{"formula": "hexagonal Cs₂Ni₂I₃Br₃", "sg": "P6₃/mmc", "xc": "r2SCAN+rVV10", "V/N [Å³/atom]": 33}
{"formula": "hexagonal TmPd₃H", "sg": "P6₃/mmc", "xc": "r²SCAN", "V/N [Å³/atom]": 14}
{"formula": "rhombohedral Ca₂BC₂N₂(CN)", "sg": "R3m", "xc": "r2SCAN+rVV10", "V/N [Å³/atom]": 16}
{"formula": "monoclinic Y₂MnFeO₆", "sg": "P2₁/c", "xc": "r2SCAN+U", "V/N [Å³/atom]": 11}
{"formula": "LiHSO4", "sg": "P21/c", "xc": "r2SCAN+rVV10", "V/N [Å³/atom]": 11}
{"formula": "monoclinic Sr₂HfNbO₆", "sg": "P2₁/c", "xc": "r²SCAN", "V/N [Å³/atom]": 13}
{"formula": "tetragonal aluminium phosphate", "sg": "I4̄", "measured": "volume = 12.94 Å³/atom (diffraction)", "xc": "r²SCAN", "V/N [Å³/atom]": 15}
{"formula": "ScBe2C2", "sg": "P-3m1", "xc": "GGA-PBE", "V/N [Å³/atom]": 9}
{"formula": "trigonal Y₃Pt₅Al₆", "sg": "P3̄m1", "xc": "r²SCAN", "V/N [Å³/atom]": 19}
{"formula": "orthorhombic CoOsBe₄", "sg": "Imm2", "xc": "r²SCAN", "V/N [Å³/atom]": 9}
{"formula": "hexagonal Na₃LuO₃", "sg": "P6₃/mmc", "xc": "r²SCAN", "V/N [Å³/atom]": 15}
{"formula": "NbTeBr3", "sg": "P2/c", "xc": "r2SCAN+rVV10", "V/N [Å³/atom]": 30}
{"formula": "monoclinic LuHfBO₅", "sg": "C2/c", "xc": "GGA-PBE", "V/N [Å³/atom]": 11}
{"formula": "MnF4", "sg": "I41md", "xc": "r2SCANh", "V/N [Å³/atom]": 11}
{"formula": "triclinic K₄AuTlSn₃", "sg": "P1", "xc": "r²SCAN", "V/N [Å³/atom]": 44}
{"formula": "rhombohedral AgNiF₃", "sg": "R3̄c", "xc": "r2SCAN+U", "V/N [Å³/atom]": 12}
{"formula": "tetragonal LaAu₂GeSi", "sg": "I4mm", "xc": "r²SCAN", "V/N [Å³/atom]": 20}
{"formula": "rhombohedral Tl₂AgSbSe₄", "sg": "R3m", "xc": "r2SCAN+rVV10", "V/N [Å³/atom]": 25}
{"formula": "trigonal AgZr₂Se₄", "sg": "P3̄m1", "xc": "r2SCAN+D4", "V/N [Å³/atom]": 26}
{"formula": "orthorhombic TcAl₂", "sg": "Cmcm", "xc": "r²SCAN", "V/N [Å³/atom]": 14}
{"formula": "tetragonal PdIn₂S₄", "sg": "I4/m", "xc": "r²SCAN", "V/N [Å³/atom]": 24}
{"formula": "orthorhombic LaBeZrN₃", "sg": "Cmcm", "xc": "GGA-PBE", "V/N [Å³/atom]": 13}
{"formula": "monoclinic Cs₄MoO₄(O₂)", "sg": "C2", "xc": "r²SCAN", "V/N [Å³/atom]": 27}
{"formula": "hexagonal lithium arsenide", "sg": "P6/mmm", "measured": "Li3As (P63/mmc): volume = 16.27 Å³/atom (diffraction)", "xc": "GGA-PBE", "V/N [Å³/atom]": 22}